LaTlI (P-3m1) by r2SCAN+D3(BJ) -> cell parameter a 4.716 Å, lattice parameter c 11.54 Å, theoretical density 7.021 g/cc, avg. NN distance rNN 3.153 Å, mean interlayer d-spacing 11.54 Å
MnCo2Al4 (R-3m) by r²SCAN -> cell parameter a 4.073 Å, lattice parameter c 19.34 Å
LuBi2O4At (P4/mmm), Pb substituting for Bi, 1 in 8 by r²SCAN -> cell parameter a 3.875 Å, lattice parameter c 10.30 Å, mean distance between the dopant and its 4 nearest neighbours 2.382 Å, ΔV_atom/V_atom 3.786 %
HfTi4Se8Te2 (P-3m1) by r2SCAN+D3(BJ) -> cell parameter a 3.612 Å, lattice parameter c 30.89 Å
Nb2Ir2GaBi (Fdd2), Ru_{Ir} defect, 1/8 substitution by r²SCAN -> cell parameter a 8.739 Å, b-axis lattice constant 8.732 Å, lattice parameter c 12.28 Å, mean distance between the dopant and its 8 nearest neighbours 2.650 Å, ΔV_atom/V_atom -0.158 %
orthorhombic CaZrO3 (Pnma), Ti_{Ca} defect, 1/8 substitution by HSE -> cell parameter a 5.720 Å, b-axis lattice constant 7.997 Å, lattice parameter c 5.567 Å, mean distance between the dopant and its 8 nearest neighbours 2.577 Å, ΔV_atom/V_atom -0.895 %
Y5Ni2Te (Fmmm), Se_{Te} defect, 1/4 substitution by GGA-PBEsol -> cell parameter a 10.67 Å, b-axis lattice constant 10.68 Å, lattice parameter c 13.07 Å, mean distance between the dopant and its 10 nearest neighbours 3.192 Å, ΔV_atom/V_atom -1.169 %
La2Pt4CuSi3 (C222), Zn_{Pt} defect (site 1 of 3), 1/12 substitution by r²SCAN -> cell parameter a 6.065 Å, b-axis lattice constant 6.028 Å, lattice parameter c 9.992 Å, mean distance between the dopant and its 4 nearest neighbours 2.528 Å, ΔV_atom/V_atom -0.021 %
ZrNi4P2 (P42/mnm) by r²SCAN -> cell parameter a 6.893 Å, lattice parameter c 3.548 Å, theoretical density 7.644 g/cc, avg. NN distance rNN 2.310 Å, shortest interatomic distance 2.240 Å
In4S5Br, 2D sheet, middle dopant–dopant configuration by GGA-PBEsol -> cell parameter a 7.916 Å, b-axis lattice constant 13.16 Å, vertical distance between the top and bottom atoms 7.431 Å, shortest Br–Br distance 5.041 Å
Ag2In2SeTe3 (C2), Sb substituting for Te (site 1 of 2), 1 in 12 by r²SCAN -> cell parameter a 14.01 Å, b-axis lattice constant 6.441 Å, lattice parameter c 6.382 Å, mean distance between the dopant and its 4 nearest neighbours 2.762 Å, ΔV_atom/V_atom -0.300 %
CaCuSb (P63/mmc) by r²SCAN -> cell parameter a 4.432 Å, lattice parameter c 8.238 Å, theoretical density 5.341 g/cc, avg. NN distance rNN 2.801 Å, shortest interatomic distance 2.559 Å; vs experiment: a = 4.452, c = 8.133 Å (powder XRD)
Ga2BAs2Sb (Imm2) by HSE -> cell parameter a 3.892 Å, b-axis lattice constant 11.63 Å, lattice parameter c 5.596 Å, theoretical density 5.533 g/cc, avg. NN distance rNN 2.245 Å, average distance from B to its 4 nearest neighbors 2.206 Å
Ni3In (Pm-3m) by r²SCAN -> cell parameter a 3.703 Å; vs experiment: a = 3.75 Å (powder)
Pb2Sn2SSe3 (R-3m) by r²SCAN -> cell parameter a 4.277 Å, lattice parameter c 41.94 Å
LiSc2NbN4 (Fmm2), Y_{Sc} defect, 1/8 substitution by r²SCAN -> cell parameter a 6.273 Å, b-axis lattice constant 9.110 Å, lattice parameter c 6.279 Å, mean distance between the dopant and its 6 nearest neighbours 2.318 Å, ΔV_atom/V_atom 2.610 %
GdSI, Bi substituting for S in a sheet, 1 in 12 by GGA-PBEsol -> cell parameter a 4.179 Å, b-axis lattice constant 5.411 Å, vertical distance between the top and bottom atoms 6.804 Å, mean distance between the dopant and its 4 nearest neighbours 3.150 Å, areal strain based on area per atom 1.393 %
Pt3Ni (I4/mmm) by GGA-PBEsol -> cell parameter a 3.827 Å, lattice parameter c 7.641 Å, theoretical density 19.11 g/cc, avg. NN distance rNN 2.704 Å, shortest interatomic distance 2.704 Å
Te3As4 (R-3m) by r2SCAN+D3(BJ) -> cell parameter a 3.984 Å, lattice parameter c 39.17 Å
stannite Cu2CdSnSe4 (I-42m), As_{Cu} defect, 25% As doping by r²SCAN -> cell parameter a 5.802 Å, lattice parameter c 12.28 Å, mean distance between the dopant and its 4 nearest neighbours 2.668 Å, ΔV_atom/V_atom 4.370 %
InGa4Al3N8 (P3m1) by r²SCAN -> cell parameter a 3.196 Å, lattice parameter c 20.85 Å
BaMgAsH (P4/nmm) by HSE -> cell parameter a 4.402 Å, lattice parameter c 9.518 Å, theoretical density 4.278 g/cc, avg. NN distance rNN 2.672 Å, shortest interatomic distance 2.659 Å
AgSbGa2S5, Ru substituting for Sb in a sheet, 1 in 4 by GGA-PBEsol -> cell parameter a 3.740 Å, vertical distance between the top and bottom atoms 12.62 Å, mean distance between the dopant and its 6 nearest neighbours 2.396 Å, areal strain based on area per atom -2.024 %
NiWO4 (C2/m) by r²SCAN -> cell parameter a 9.598 Å, b-axis lattice constant 8.746 Å, lattice parameter c 7.724 Å, lattice parameter β (conventional cell) 114.5 degrees
Sr2CaP2O8 (R-3m), Sn_{P} defect, 1/8 substitution by r²SCAN -> cell parameter a 5.430 Å, lattice parameter c 19.59 Å, mean distance between the dopant and its 4 nearest neighbours 1.914 Å, ΔV_atom/V_atom 3.506 %
Ga2SSeTe (Cm) by HSE -> cell parameter a 12.83 Å, b-axis lattice constant 3.938 Å, lattice parameter c 5.820 Å, theoretical density 4.662 g/cc, avg. NN distance rNN 2.387 Å, lattice parameter β (conventional cell) 113.7 degrees
Ta2Mn (I4/mmm) by r²SCAN -> cell parameter a 3.090 Å, lattice parameter c 9.739 Å
LuScCu2O2Se2 (P4mm), Hf_{Lu} defect, 1/4 substitution by r²SCAN -> cell parameter a 3.729 Å, lattice parameter c 8.728 Å, mean distance between the dopant and its 4 nearest neighbours 2.057 Å, ΔV_atom/V_atom -0.689 %
PdGeSe3 (C2/m), Cl_{Se} defect (site 1 of 3), 1/18 substitution by r2SCAN+rVV10 -> cell parameter a 14.71 Å, b-axis lattice constant 3.650 Å, lattice parameter c 9.451 Å, mean distance between the dopant and its 2 nearest neighbours 2.413 Å, ΔV_atom/V_atom -0.111 %
Cd3Hg5Te8 (Cm) by r²SCAN -> cell parameter a 30.43 Å, b-axis lattice constant 4.647 Å, lattice parameter c 8.048 Å
MnRuIrGe (F-43m) by GGA-PBEsol -> cell parameter a 5.982 Å
BaRu4Sb12 (Im-3), Ni substituting for Ru, 1 in 8 by GGA-PBEsol -> cell parameter a 9.287 Å, mean distance between the dopant and its 6 nearest neighbours 2.600 Å, ΔV_atom/V_atom -0.583 %